Simulation summary

## tetragonal VN (vanadium mononitride) in I4_1md, No. 109
PBEsol results
elastic constant C44: 267.9 GPa
Poisson's ratio (Hill average): 0.180
longitudinal speed of sound in a polycrystal: 10.83 km/s
transverse speed of sound in a polycrystal: 6.761 km/s
elastic Debye temperature: 1094 K
experiment: VN (B1, Fm-3m): Debye temperature 420 K (calorimetric, computed per mole of metal atoms only, low-temperature specific heat); VN (Fm-3m): Poisson's ratio 0.256 (film, VRH average of measured elastic constants)

## rhombohedral NbS2 (niobium disulphide) in R-3m, No. 166, +1.2% biaxial strain in the (0001) plane
HSE06+D3(BJ) results
calculated band gap: 0.00 eV
experiment: unstrained NbS2 (phase not stated): band gap 0 eV (a metal, no gap)

## rhombohedral ordered Cd0.75Mg0.25Se in R3m, No. 160
PET-MAD-S 1.6 (machine-learned potential) results
volume: 28.2 Å³ per atom

## tetragonal Ni3Pd in I4/mmm, No. 139
r2SCAN results
bulk modulus: 205 GPa

## ψ-Au3In2
r2SCAN results
density of states within about 0.2 eV of the Fermi level: 0.258 states/eV per atom

## orthorhombic MgScPt4Ga2 in Amm2, No. 38
r2SCAN results
density: 12.57 g/cm³
mean distance to the nearest neighbour: 2.596 Å
lattice constant a: 7.136 Å
lattice constant b: 3.384 Å
lattice constant c: 10.82 Å
mean distance from the Ga site to its first shell of neighbours: 2.640 Å

## CsRb3Pd2H8 in P-4, at 2 GPa
r2SCAN results
calculated smallest direct gap: 3.266 eV

## cubic BaPd5 in F-43m, No. 216
WC results
density of states within about 0.2 eV of the Fermi level: 0.762 states/eV per atom

## monoclinic BaSrNb4O12 (SBN50) in P2/m, No. 10, +2.4% biaxial strain in the (100) plane
r2SCAN results
mean in-plane stress, positive in tension: 4.277 GPa

## cubic NaCaTiBiO6 in F-43m, No. 216
mBJ results
calculated band gap: 1.87 eV

## orthorhombic ordered InAs0.5P0.5 in Pmc2_1, No. 26
LDA results
remark: doubtful: it includes the strain energy of another functional's geometry
energy relative to the Cm order: -2.166 meV/atom

## rhombohedral Y2CoWO6 in R-3, No. 148
PBEsol results
remark: doubtful
net moment: 0.30 μB per atom